- Sc₃HfPt₁₂ [P4/mmm, tetragonal], neutral vacant Pt site (Va_Pt) (site 1 of 5), supercell size: 32 atoms, reference: pure elements: PET-OMat-S (machine-learned potential) defect formation energy 2.07 eV
- Ti₂TaMo₃ [P3m1, trigonal]: r2SCAN formation energy from the elements -0.09 eV/atom
- Ag2InGa2Sn3 [C222]: HSE06 (remark: doubtful: it relaxed to a cell whose proportions differ from the given one's by over 8%) atomic volume 22.5 Å³/atom
- MgYAu4Zn2, (11-20) film, about 9 Å thick, with Cu for the outermost Au: HSE06 E_vac − EF 3.67 eV
- β-ZnP₂, Zn-site Al (Al_Zn) (site 1 of 2), substituted fraction x = 1/8: r2SCAN+D3(BJ)-ATM+SOC theoretical widest DOS gap near the Fermi level EF 0.894 eV, theoretical gap between the highest occupied and lowest unoccupied levels 0.000 eV; vs observed: undoped ZnP2 (beta, monoclinic, P21/c): band gap = 1.6 eV (exciton optical spectroscopy)
- Si2C [Cm]: LDA DOS near EF (about ±0.4 eV) 0.121 states/eV per atom
- Ta₂Co [I4/mcm, tetragonal], Ta-site Ni (Ni_Ta), substituted fraction x = 1/16: r2SCAN+rVV10 substitution energy E_sub 0.70 eV
- TiCo₃, film, in (0001) orientation,, ≈8 Å thick, Ti → Ta substitution at the outermost Ti sites: r2SCAN magnetic moment 0.67 μB/atom